compound & space group & case & lab value & theory & remark & result \\
\hline
Au1 K3 O2 & Ibam & - & - & r2SCAN & without LO-TO splitting & highest optical phonon frequency at Γ 496 cm^-1 \\
S1 Sc2 Si1 & R-3m & - & - & HSE06 & without LO-TO splitting & highest optical phonon frequency at Γ 380 cm^-1 \\
Ca1 Ni3 Sc2 & P4/mmm & - & - & LDA & - & atomic volume 15.8 Å3/atom \\
TaMoCo2 & Cmmm & - & - & PBEsol & - & atomic volume 13.1 Å3/atom \\
cubic antiperovskite Ca$_3$GeO & - & ε_[001] = -0.75%, uniaxial & Ca3GeO (Imma): optical gap 0.8 eV (from a Tauc plot for a direct gap, at room temperature, by diffuse reflectance, on a pressed powder) & PBEsol & - & calculated energy band gap 0.00 eV \\
chalcopyrite MgSiAs$_2$ & I-42d & strained +3.6% in shear between [001] and [100] & - & PBEsol & - & ΔE vs. the undeformed cell 3.879 meV/atom; tangential stress 1.482 GPa \\
Cu2 In1 O4 Sc1 & P-6m2 & 2/2 SL & - & PET-MAD-S 1.6 (machine-learned potential) & - & orientation-averaged phonon thermal conductivity at 300 K 14.01 W/(m K); phonon thermal conductivity κ$_{ph}$ in the plane normal to c at 300 K 12.72 W/(m K); lattice contribution to the c-axis thermal conductivity at 300 K 16.57 W/(m K); mean κ$_{lat}$ of the monoisotopic crystal at T = 300 K 14.25 W/(m K) \\
Mg4 O5 Zn1 & I4/mmm & at a pressure of 9 GPa & - & PET-OMat-S (machine-learned potential) & - & orientation-averaged phonon thermal conductivity at 300 K 23.55 W/(m K); phonon thermal conductivity κ$_{ph}$ in the plane normal to c at 300 K 26.74 W/(m K); mean κ$_{lat}$ of the monoisotopic crystal at T = 300 K 24.89 W/(m K) \\